Compound & Symmetry & System & Functional & Volume per atom [Å³ per atom] & lab value \\
\hline
TaZr2CN2 & Imm2 & - & DFT (r2SCAN) & 12 & - \\
In3Al2N5 & I-4m2 & - & MACE-MPA-0 (machine-learned potential) & 14 & - \\
carbon dioxide & R-3m & at 3 GPa & HSE06+D3 & 12 & CO2 (Pa-3) at ambient pressure: volume 14.82 Å³/atom (150 K, diffraction) \\
AuRhTe2 & R-3m & - & AM05 & 27 & - \\
K2BaCd2O4 & C2/m & - & DFT (r2SCAN) & 20 & - \\
Ba2MgTeO6 & Fm-3m & - & MACE-MPA-0+D3(BJ) (machine-learned potential) & 14 & - \\
CaRu2GeAs & I4mm & under biaxial strain of +1% in the (100) plane & r2SCAN+SOC & 18 & - \\
Sb3Se2 & R-3m & under biaxial strain of -1.2% in the (0001) plane & DFT (PBEsol) & 27 & - \\